First-principles data

According to r2SCAN-L, PtPd2Cd (space group P4/mmm) has a calculated band gap of 0.0 eV.
At the DFT-PBEsol level, Ta3Cd (space group Cmmm) shows a calculated band gap of 0.0 eV.
According to LC-ωPBE, SiP (space group C2/m) ([010] axis strained by +3%, remaining dimensions unchanged) has a calculated band gap of 5.8 eV. Experimentally, unstrained SiP (Cmc21) has a band gap of 1.71 eV.
At the DFT (LDA) level, KBrCl2 (space group R-3m) shows a calculated band gap of 2.0 eV.
At the DFT-HSE06 level, LaInSiSn (space group Pmmm) shows a calculated band gap of 0.0 eV.
According to DFT (LDA), Zn2CaP (space group Cm) (cell parameters taken from CaAu2P) has a calculated band gap of 0.0 eV.
According to TASK, Sb2Se2Te (space group R-3m) (at 6 GPa) has a calculated band gap of 0.2 eV.
At the DFT-HSE06 level, InAl2NP2 (space group I-4m2) (-3% uniaxial strain along [001]) shows a calculated band gap of 1.3 eV.
At the HSEsol level, ordered Cd0.5Hg0.5Se (space group Cm) shows a calculated band gap of 0.5 eV.
At the DFT-HSE06 level, SrMg5Sb4 (space group P-3m1) shows a calculated band gap of 0.8 eV.
At the GLLB-SC level, ordered Ga0.75Al0.25Sb (space group P-43m) (under 4 GPa pressure) shows a calculated band gap of 1.0 eV.
At the DFT-HSE06 level, SrS2 (space group C2/c) (cell parameters taken from SrSe2) shows a calculated band gap of 2.6 eV. In the lab, SrS2 (C2/c) shows a band gap of 2.47 eV (nanostructure, diffuse reflectance).
At the HSEsol level, Ga2Sc (space group Cmcm) shows a calculated band gap of 0.0 eV.
According to mBEEF, C54 Al2Ru (uniaxial strain ε = +1.5% along [010]) has a calculated band gap of 0.2 eV. As measured, unstrained Al2Ru (Fddd) has a band gap of 0.3 eV (polycrystal, 95% dense, Arrhenius fit of resistivity above 500 K).
At the r2SCAN+rVV10 level, BaAs2 (space group C2/c) shows a calculated band gap of 0.0 eV.
According to DFT-HSE06, full-Heusler InCo2Fe has a calculated band gap of 0.0 eV.
According to GW (G0W0 from r2SCAN), ordered In0.75Al0.25P (space group R3m) has a calculated band gap of 1.8 eV. Experiment gives In0.75Al0.25P (alloy, P63mc) a band gap of 2.05 eV (nanostructure, 300 K, cathodoluminescence).
At the HISS+SOC level, AgCuAl2 (space group I-4m2) (on the lattice of AgCuZn2) shows a calculated band gap of 0.0 eV.
According to DFT-r2SCAN, Pt3CaB (space group P4mm) (cell parameters taken from LaPt3B) has a calculated band gap of 0.0 eV.
At the DFT-PBEsol level, Al2TeSSe (space group Cc) (cell parameters taken from Ga2TeSSe) shows a calculated band gap of 2.3 eV.
According to mBJ, ordered SrMgSi0.75Ge0.25 (space group Pm) has a calculated band gap of 0.3 eV.
According to GFN1-xTB (tight binding), Pt3Se8 (space group R-3) has a calculated band gap of 0.0 eV.
At the WC level, α-ZnCl2 (remark: doubtful: it relaxed to a cell whose proportions differ from the given one's by over 8%) shows a calculated band gap of 4.1 eV.
At the DFT-HSE06 level, In2CaO4 (space group Fd-3m) ((001) in-plane biaxial strain of -3.6%) shows a calculated band gap of 3.6 eV. In experiments on unstrained In2CaO4 (orthorhombic, Pnma), the band gap is 3.88 eV (powder, diffuse reflectance).
According to DFT-PBEsol, Al2CaO4 (space group P2_1/m) (uniaxial strain ε = -1.2% along [100]) has a calculated band gap of 5.1 eV.
According to DFT-r2SCAN, Pd5Co (space group P-62m) has a calculated band gap of 0.0 eV.
According to vdW-DF-cx, Ba2Br5 (space group Ibam) (-2.25% biaxial strain in the (001) plane, other dimensions held) has a calculated band gap of 0.0 eV.
At the DD-RSH-CAM level, WCaO4 (space group P2/c) ((100) in-plane biaxial strain of -1.6%) shows a calculated band gap of 6.5 eV.
At the TM level, AuInSb2 (space group Cmmm) shows a calculated band gap of 0.0 eV.
According to DFT-PBEsol, Ir2Zr2La (space group I4/mmm) (under 1 GPa pressure) has a calculated band gap of 0.0 eV.
At the HSE12 level, Cu3AsS4 (space group P-43m) (remark: doubtful) shows a calculated band gap of 0.6 eV. Experiment gives Cu3AsS4 (phase not stated) a band gap of 1.24 eV (298 K).
At the DFT-PBEsol level, Al2Co3La (space group P6/mmm) shows a calculated band gap of 0.0 eV.